First-principles data

Q: What does r²SCAN+D4 give for Cd7S4Se3 (Imm2)?
A: The volume is 26.5 Å³/atom.

Task: estimate the r2SCAN result for BaSI (Immm).
Answer: volume 39.9 Å³/atom

When unstrained BN (P63/mmc) is measured, the volume is 9.04 Å³/atom (diffraction).
Q: What does r²SCAN+rVV10 give for h-BN (P63/mmc) (+1.2% biaxial strain in the (0001) plane)?
A: The volume is 9.0 Å³/atom.

Q: What does r2SCAN give for orthorhombic intermetallic Cu3Ni3Sn2 (No. 69)?
A: The volume is 13.2 Å³/atom.

Task: estimate the LDA result for trigonal intermetallic Ir2Ni (No. 164).
Answer: volume 12.7 Å³/atom

In experiments on Cl (Cmce) at ambient pressure, the volume is 28.86 Å³/atom (113 K, diffraction).
Task: estimate the optB86b-vdW result for Cl (Cmce) (at 8 GPa).
Answer: volume 19.2 Å³/atom

When unstrained NbSiAs (P4/nmm) is measured, the volume is 16.04 Å³/atom (diffraction).
Q: What does r²SCAN+rVV10 give for NbSiAs (P4/nmm) (-1% biaxial strain in the (110) plane)?
A: The volume is 15.8 Å³/atom.

Task: estimate the PBEsol result for orthorhombic intermetallic WPt (No. 51).
Answer: volume 15.1 Å³/atom